| compound | symmetry | system | theory | remark | result | measured |
|---|---|---|---|---|---|---|
| Tm₂Mn₁₂InSn₁₁ | P6̄m2, no. 187 | - | r2SCAN | 4f moments left out; the magnetic order is undecided | maximum local moment m_max 3.76 Bohr magnetons; magnetic polarization J 0.95 T; abs(P(E_F)) 40 %; energetic preference for ferromagnetism over the lowest-lying alternative ordering 3 meV per magnetic atom | - |
| anticotunnite lithium oxide | - | - | derived from AFQMC on cohesion (with the RPA's size correction) | - | cohesive energy gain due to electron correlation 1.41 eV/atom | - |
| LaCo₂Ge₂ (001) | I4/mmm, no. 139 | - | r2SCAN | - | surface energy 1.3 J/m² | - |
| BaCu5As3 | Cmcm | (113) surface | r2SCAN | - | surface energy 0.7 J/m² | - |
| antifluorite Mg2Ge | Fm-3m | - | r2SCAN | - | bulk modulus K 56 GPa | bulk modulus 54.6 GPa (Voigt average from measured stiffnesses) |
| RuVTe3 | P21/m | - | r2SCAN+rVV10 | - | average volume per atom 25 A^3/atom | - |
| LiSrP | P6₃/mmc, no. 194 | - | r2SCAN+rVV10 | - | E_f -1.2 eV/atom | - |
| monoclinic yttria | C2/m, no. 12 | - | r2SCAN | - | G-modulus 69 GPa; E-modulus 181 GPa | Y2O3 (Ia-3): shear modulus 66.3 GPa (single crystal, 295 K, Brillouin spectroscopy), Young's modulus 169 GPa |